Task: estimate the GGA-PBEsol result for tetragonal LuYAl2O6 (P4/mmm).
Answer: crystal density 6.927 g cm⁻³, ⟨dNN⟩ 1.987 Å, unit cell dimension a 3.674 Å, cell parameter along the c axis 7.348 Å and average of the 12 shortest interatomic distances from the Lu site 2.594 Å

Q: What does GGA-PBEsol give for trigonal TiMo2AlCo8 (P3m1)?
A: The crystal density is 8.741 g cm⁻³, the ⟨dNN⟩ is 2.409 Å, the unit cell dimension a is 4.643 Å, the cell parameter along the c axis is 7.511 Å and the average of the 16 shortest interatomic distances from the Mo site is 2.737 Å.

Task: estimate the r²SCAN result for Ag2F3 (R-3c).
Answer: crystal density 5.961 g cm⁻³, ⟨dNN⟩ 2.279 Å, unit cell dimension a 5.614 Å, cell parameter along the c axis 16.70 Å and average of the 4 shortest interatomic distances from the F site 2.318 Å

Task: estimate the r²SCAN result for orthorhombic dicesium trisulfide (Cmc2_1).
Answer: crystal density 3.421 g cm⁻³, ⟨dNN⟩ 2.631 Å, unit cell dimension a 7.723 Å, unit-cell parameter b 11.13 Å, cell parameter along the c axis 8.171 Å and avg. 1NN shell distance (Cs site) 3.662 Å
Measurements on it find a density of 3.47 g/cm³ and a = 7.712, b = 10.939, c = 8.111 Å (diffraction, on the paper's own axes).

Task: estimate the GGA-PBEsol result for pyrite-type iron diselenide.
Answer: crystal density 7.700 g cm⁻³, ⟨dNN⟩ 2.358 Å, unit cell dimension a 5.692 Å and average of the 4 shortest interatomic distances from the Se site 2.389 Å
Experiment gives it a density of 7.34 g/cm³ (dzharkenite, pyrite type, from X-ray cell) and a = 5.786 Å (pyrite, single crystal, FeSe2-x, x from 0 to 0.05, high-pressure synthesis).

Q: What does LDA give for cubic MgMn2Se4 (Fd-3m)?
A: The crystal density is 5.473 g cm⁻³, the ⟨dNN⟩ is 2.440 Å, the unit cell dimension a is 10.30 Å and the average of the 4 shortest interatomic distances from the Se site is 2.447 Å.

Q: What does GGA-PBE give for trigonal CoIr2Si6 (P-3m1)?
A: The crystal density is 7.676 g cm⁻³, the ⟨dNN⟩ is 2.384 Å, the unit cell dimension a is 3.953 Å, the cell parameter along the c axis is 9.779 Å and the average of the 8 shortest interatomic distances from the Ir site is 2.466 Å.

Q: What does GGA-PBE give for WMoO4 (Cmmm)?
A: The crystal density is 8.509 g cm⁻³, the ⟨dNN⟩ is 1.978 Å, the unit cell dimension a is 7.007 Å, the unit-cell parameter b is 7.038 Å, the cell parameter along the c axis is 2.721 Å and the average of the 6 shortest interatomic distances from the Mo site is 2.039 Å.

Task: estimate the GGA-PBE result for cubic perovskite lead metastannate.
Answer: crystal density 8.854 g cm⁻³, ⟨dNN⟩ 2.233 Å, unit cell dimension a 4.124 Å and average of the 6 shortest interatomic distances from the Sn site 2.062 Å
As measured, PbSnO3 (phase not stated) has a density of 8.1 g/cm³.

Task: estimate the GGA-PBEsol result for monoclinic ordered Mg0.5Zn0.5Te (Cm).
Answer: crystal density 4.691 g cm⁻³, ⟨dNN⟩ 2.669 Å, unit cell dimension a 16.29 Å, unit-cell parameter b 4.396 Å, cell parameter along the c axis 7.682 Å and cell angle beta (conventional cell) 117.4 degrees

Q: What does PBE+D3(BJ) give for trigonal Sn3ZrSe8 (P-3m1)?
A: The crystal density is 5.901 g cm⁻³, the ⟨dNN⟩ is 2.718 Å, the unit cell dimension a is 3.814 Å, the cell parameter along the c axis is 24.10 Å and the average of the 6 shortest interatomic distances from the Zr site is 2.702 Å.

Task: estimate the GGA-PBEsol result for tetragonal Pb3Hf2O7 (I4/mmm).
Answer: crystal density 10.31 g cm⁻³, ⟨dNN⟩ 2.176 Å, unit cell dimension a 4.101 Å, cell parameter along the c axis 20.89 Å and average of the 6 shortest interatomic distances from the Hf site 2.058 Å

Q: What does GGA-PBEsol give for Ta2NbC3 (C2/m)?
A: The crystal density is 12.39 g cm⁻³, the ⟨dNN⟩ is 2.212 Å, the unit cell dimension a is 13.69 Å, the unit-cell parameter b is 3.142 Å, the cell parameter along the c axis is 6.286 Å and the cell angle beta (conventional cell) is 103.3 degrees.

Task: estimate the rev-vdW-DF2 result for trigonal Ge2Ga2S5 (P-3m1).
Answer: crystal density 4.253 g cm⁻³, ⟨dNN⟩ 2.524 Å, unit cell dimension a 3.657 Å, cell parameter along the c axis 15.00 Å and avg. 1NN shell distance (S site) 2.598 Å

Task: estimate the GGA-PBEsol result for cubic ordered AlP0.5As0.5 (F-43m).
Answer: crystal density 3.064 g cm⁻³, ⟨dNN⟩ 2.397 Å and unit cell dimension a 11.15 Å

Q: What does r²SCAN+D3(BJ) give for rhombohedral Al2Se2Te (R-3m)?
A: The crystal density is 4.865 g cm⁻³, the ⟨dNN⟩ is 2.558 Å, the unit cell dimension a is 3.759 Å, the cell parameter along the c axis is 28.40 Å and the average of the 3 shortest interatomic distances from the Al site is 2.468 Å.

Task: estimate the GGA-PBEsol result for Hf2ZrSn3N8 (P1).
Answer: crystal density 7.140 g cm⁻³, ⟨dNN⟩ 2.043 Å, unit cell dimension a 6.507 Å, unit-cell parameter b 6.507 Å, cell parameter along the c axis 6.508 Å and average of the 4 shortest interatomic distances from the Sn site 2.057 Å

Task: estimate the GGA-PBE result for rock-salt muriate of potash (Fm-3m) ((001) plane strained biaxially by -1.2%).
Answer: crystal density 1.943 g cm⁻³, ⟨dNN⟩ 3.153 Å, shortest center-to-vertex distance in the K coordination polyhedron 3.153 Å, maximum distance from K to its first-shell neighbors 3.205 Å and relative change in the (001) interplanar spacing 0.426 %
In the lab, unstrained KCl (cubic, Fm-3m) shows a density of 1.984 g/cm³ (specific gravity).

Task: estimate the r²SCAN+rVV10 result for rhombohedral Co2P2S3Se3 (R3).
Answer: crystal density 4.486 g cm⁻³, ⟨dNN⟩ 2.221 Å, unit cell dimension a 5.973 Å, cell parameter along the c axis 18.43 Å and average of the 6 shortest interatomic distances from the Co site 2.349 Å

Q: What does GGA-PBE give for trigonal HfZrTiS6 (P3m1)?
A: The crystal density is 5.112 g cm⁻³, the ⟨dNN⟩ is 2.518 Å, the unit cell dimension a is 4.669 Å, the cell parameter along the c axis is 8.775 Å and the avg. 1NN shell distance (S site) is 2.859 Å.

Task: estimate the PBE+D3(BJ) result for 1T-titanium(IV) telluride.
Answer: crystal density 6.723 g cm⁻³, ⟨dNN⟩ 2.744 Å, unit cell dimension a 3.690 Å, cell parameter along the c axis 6.349 Å and average of the 6 shortest interatomic distances from the Ti site 2.744 Å
Experimentally, it has a density of 6.34 g/cm³ (hexagonal) and a = 3.767, c = 6.492 Å (single crystal).

Q: What does GGA-PBE give for CaNi5 (P6/mmm)?
A: The crystal density is 6.669 g cm⁻³, the ⟨dNN⟩ is 2.500 Å, the unit cell dimension a is 4.935 Å, the cell parameter along the c axis is 3.938 Å and the avg. 1NN shell distance (Ni site) is 2.443 Å.
When it is measured, the density is 6.61 g/cm³ (CaCu5 type, calculated from lattice parameters) and a = 4.952, c = 3.937 Å (powder, before hydrogen activation, X-ray diffraction).

Q: What does PBE+D3(BJ) give for trigonal AlGa2N3 (P3m1)?
A: The crystal density is 5.453 g cm⁻³, the ⟨dNN⟩ is 1.918 Å, the unit cell dimension a is 3.091 Å, the cell parameter along the c axis is 15.35 Å and the average of the 3 shortest interatomic distances from the Ga site is 1.941 Å.

Q: What does r²SCAN give for trigonal PbGeSi4 (P3m1)?
A: The crystal density is 4.638 g cm⁻³, the ⟨dNN⟩ is 2.400 Å, the unit cell dimension a is 4.037 Å, the cell parameter along the c axis is 9.949 Å and the average of the 4 shortest interatomic distances from the Pb site is 2.601 Å.

Q: What does GGA-PBEsol give for tetragonal RuIrSi4 (P4/mmm)?
A: The crystal density is 7.464 g cm⁻³, the ⟨dNN⟩ is 2.439 Å, the unit cell dimension a is 3.978 Å, the cell parameter along the c axis is 5.701 Å and the average of the 8 shortest interatomic distances from the Ir site is 2.460 Å.

Task: estimate the GGA-PBE result for LaPd2As2 (I4/mmm).
Answer: crystal density 8.367 g cm⁻³, ⟨dNN⟩ 2.710 Å, unit cell dimension a 4.347 Å, cell parameter along the c axis 10.53 Å and average of the 16 shortest interatomic distances from the La site 3.371 Å

Task: estimate the GGA-PBEsol result for B1 rubidium hydride ((001) plane strained biaxially by -0.75%).
Answer: crystal density 2.817 g cm⁻³, ⟨dNN⟩ 2.933 Å, shortest center-to-vertex distance in the H coordination polyhedron 2.933 Å, maximum distance from H to its first-shell neighbors 2.962 Å and relative change in the (001) interplanar spacing 0.236 %
When unstrained RbH (rock salt, Fm-3m) is measured, the density is 2.6 g/cm³ (direct determination).

Task: estimate the GGA-PBEsol result for rhombohedral BaTi2HfO6 (R32).
Answer: crystal density 7.045 g cm⁻³, ⟨dNN⟩ 2.023 Å, unit cell dimension a 5.582 Å, cell parameter along the c axis 13.30 Å and average of the 6 shortest interatomic distances from the Ti site 2.038 Å

Q: What does GGA-PBEsol give for Sn (Pm-3m)?
A: The crystal density is 7.034 g cm⁻³, the ⟨dNN⟩ is 3.038 Å, the unit cell dimension a is 3.038 Å and the average of the 6 shortest interatomic distances from the Sn site is 3.038 Å.
Experiment gives Sn (phase not stated) a density of 7.3 g/cm³ (293 K, higher of two allotrope values).

Q: What does GGA-PBEsol give for tetragonal ordered HgS0.5Se0.5 (P-4m2)?
A: The crystal density is 7.808 g cm⁻³, the ⟨dNN⟩ is 2.585 Å, the unit cell dimension a is 4.255 Å, the cell parameter along the c axis is 6.017 Å and the average of the 4 shortest interatomic distances from the Hg site is 2.606 Å.

Task: estimate the GGA-PBEsol result for trigonal RbAu3PI (P3m1).
Answer: crystal density 7.452 g cm⁻³, ⟨dNN⟩ 2.590 Å, unit cell dimension a 5.859 Å, cell parameter along the c axis 6.254 Å and average of the 3 shortest interatomic distances from the P site 2.305 Å

Q: What does rVV10 give for GaB2N2P (Cm)?
A: The crystal density is 3.016 g cm⁻³, the ⟨dNN⟩ is 1.615 Å, the unit cell dimension a is 5.232 Å, the unit-cell parameter b is 7.163 Å, the cell parameter along the c axis is 5.034 Å and the cell angle beta (conventional cell) is 118.7 degrees.